Computed values

1. RbNaCdO$_{2}$, (001) film, thickness t ≈ 7 Å (ordered-cell indices): HISS electron affinity 1.7 eV
2. monoclinic Sr$_{2}$NbN$_{3}$ (C2/c), (001) facet, film 12.5 angstroms in thickness: TASK electron affinity 0.7 eV
3. monoclinic strontium titanate (P2$_{1}$/m), (010) facet, film 5.8 angstroms in thickness: HSE06 electron affinity 1.2 eV; vs experiment: SrTiO3 (perovskite, Pm-3m): electron affinity = 4.1 eV (single crystal)
4. trigonal BaGaSnH (P3m1), (11-20) facet, film 11.3 angstroms in thickness: WC electron affinity 3.4 eV
5. potassium manganese fluoride, (100) film, thickness of about 9 Å, with substitution of the outermost F by H: HSE06 electron affinity 1.4 eV
6. Sn4GeSe5 (I4), (100) surface, 13.9 Å film: HSE06 electron affinity 3.8 eV
7. orthorhombic CoTeMoO$_{6}$ (P2$_{1}$2$_{1}$2), sheet, 1-layer slab: rVV10 (remark: not the ground state) electron affinity 5.7 eV
8. monoclinic Sn$_{4}$PtS$_{10}$ (C2/m), sheet, 1-layer slab: rev-vdW-DF2 electron affinity 5.2 eV
9. orthorhombic SbAsTe$_{3}$ (Pnma), sheet, number of layers: 2: TASK electron affinity 3.7 eV
10. monoclinic CsAgTeS$_{3}$ (P2$_{1}$/c), (001) facet, film 8.2 angstroms in thickness: LDA electron affinity 3.1 eV
11. trigonal Rb$_{2}$MgFeH$_{6}$ (P-3m1), (11-20) facet, film 6.0 angstroms in thickness: v2-sregTM electron affinity 1.5 eV
12. monoclinic Rb$_{2}$NaMnO$_{4}$ (P2$_{1}$/m), (010) facet, film 11.9 angstroms in thickness: HSE06 electron affinity 1.8 eV
13. trigonal CdZn$_{3}$Se$_{2}$Te$_{2}$ (P3m1), (11-20) facet, film 6.3 angstroms in thickness: r2SCAN electron affinity 3.5 eV
14. MgZn2O3 (Cc), (010) surface, 14.5 Å film: HISS electron affinity 3.0 eV
15. monoclinic Li$_{3}$AlGa$_{2}$O$_{6}$ (Cm), (010) facet, film 9.2 angstroms in thickness: PBEsol electron affinity 4.1 eV
16. monoclinic lanthanum dititanate (C2/m), (110) facet, film 5.8 angstroms in thickness: vdW-DF2 electron affinity 3.1 eV
17. rhombohedral Li$_{2}$TeI$_{6}$ (R-3), sheet, number of layers: 2: PBEsol+D3(BJ) electron affinity 4.2 eV
18. BaZnP, (010) film, film thickness ~12 Å, plane indexed on the ordered lattice, Hg replacing the outermost Zn atoms: r2SCAN electron affinity 2.7 eV
19. orthorhombic MgZn$_{2}$S$_{3}$ (Imm2), (010) facet, film 17.4 angstroms in thickness: LDA electron affinity 4.3 eV
20. tetragonal LaAuO (P4/nmm), (101) facet, film 3.5 angstroms in thickness: HSE12s electron affinity 2.3 eV
21. trigonal cesium hexachlorocerate(IV) (P-3m1), (0001) facet, film 6.0 angstroms in thickness: LDA electron affinity 5.1 eV
22. orthorhombic BaAg$_{2}$GeS$_{4}$ (I222), (001) facet, film 11.9 angstroms in thickness: HSE06 electron affinity 3.4 eV
23. orthorhombic PtOF$_{2}$ (Pca2$_{1}$), sheet, 1-layer slab: r2SCAN+D3(BJ) electron affinity 8.2 eV
24. Ti3Pt2NiGe3 (P3m1), (11-20) surface, 8.2 Å film: PBEsol electron affinity 4.2 eV